DFT results

Mn$_2$RuGaN (manganese ruthenium gallium nitride) (P4/mmm, No. 123) by PBEsol+DMFT => theoretical energy band gap 0.00 eV
MnZn$_2$WO$_6$ (manganese zinc tungsten oxide) (P1, No. 1), ↑↑ spin arrangement by DFT (PBEsol) => theoretical energy band gap 0.54 eV
Pb$_2$TiBiSe$_6$ (lead titanium bismuth selenide) (R$\bar{3}$, No. 148), ε$_{biax}$ = -1% in the (0001) plane by MS1 => theoretical energy band gap 0.00 eV
intermetallic Au$_2$Ag$_2$SnBi (Cmcm, No. 63) by DFT (r2SCAN) => theoretical energy band gap 0.00 eV
A15 V3Pt (Pm-3n), +2% biaxial strain in the (001) plane, other dimensions held by DFT (r2SCAN) => theoretical energy band gap 0.00 eV [lab value: unstrained V3Pt (Pm-3n): band gap 0 eV (a metal, no gap)]
FeSnSi$_2$ (iron tin silicide) (Cmcm, No. 63) by DFT (r2SCAN) => theoretical energy band gap 0.00 eV
C2H8FN4O4P (Cc), -2.4% uniaxial strain along [001] by DFT-LDA => theoretical energy band gap 5.03 eV
FrMnSb (francium manganese antimonide) (P4/nmm, No. 129) by SCAN0 => theoretical energy band gap 2.02 eV
InAu$_2$Sb (indium gold antimonide) (P4/mmm, No. 123), +0.5% [100] uniaxial strain by DFT (PBEsol) => theoretical energy band gap 0.00 eV
Ti$_2$N$_2$S (Cmc2$_1$, No. 36), +2% [001] uniaxial strain by GW (G0W0 from r2SCAN) (remark: doubtful: the step to a band edge, which was taken from another method's bands, may not hold here) => theoretical energy band gap 2.66 eV
GdCoPb5 (P4/mmm) by LDA+U => theoretical energy band gap 0.00 eV
ZnO (zinc oxide) (P6$_3$mc, No. 186) by DFT (PBEsol) => theoretical energy band gap 0.62 eV [lab value: ZnO (hexagonal): band gap 3.3 eV (298 K, direct, approximate)]
Au$_3$VSSe$_3$ (R3m, No. 160) by hybrid DFT (HSE06) => theoretical energy band gap 1.29 eV
ScSi$_2$ (scandium silicide) (P6/mmm, No. 191) by WC => theoretical energy band gap 0.00 eV
CoAl$_2$SO$_8$ (Cmmm, No. 65), ε$_{biax}$ = -0.8% in the (001) plane by hybrid DFT (HSE06) => theoretical energy band gap 1.77 eV
Y4Hf3 (I4/mmm) by hybrid DFT (HSE06) (remark: doubtful: it relaxed to a cell whose proportions differ from the given one's by over 8%) => theoretical energy band gap 0.00 eV
BaSr$_2$CaS$_4$ (barium strontium calcium sulfide) (Cmmm, No. 65), ε$_{biax}$ = -1% in the (001) plane by DFT-LDA => theoretical energy band gap 2.03 eV
BaSrZr$_2$O$_6$ (barium strontium zirconium oxide) (Amm2, No. 38), ε$_{biax}$ = +1% in the (100) plane by HSE06@PBE => theoretical energy band gap 5.16 eV
GeSn$_2$S$_3$Se$_3$ (R3, No. 146), same cell size and shape as HfSn$_2$S$_3$Se$_3$ by hybrid DFT (HSE06) => theoretical energy band gap 1.45 eV
intermetallic Ta$_4$Co$_7$Ag (R$\bar{3}$m, No. 166), uniaxial ε_[1$\bar{1}$00] = -3%, ε$_⊥$ = 0 by hybrid DFT (HSE06) => theoretical energy band gap 0.00 eV
VPtSSe$_3$ (P3m1, No. 156) by rVV10 => theoretical energy band gap 0.00 eV
intermetallic Ta$_6$MoW$_4$Co (Imm2, No. 44) by DFT (PBEsol) => theoretical energy band gap 0.00 eV
SnGe$_5$SeTe$_5$ (Cm, No. 8), -3% [001] uniaxial strain by DFT (r2SCAN) => theoretical energy band gap 0.25 eV
YFe$_2$N$_6$ (yttrium iron nitride) (P6/mmm, No. 191) by PBEsol+DMFT => theoretical energy band gap 0.00 eV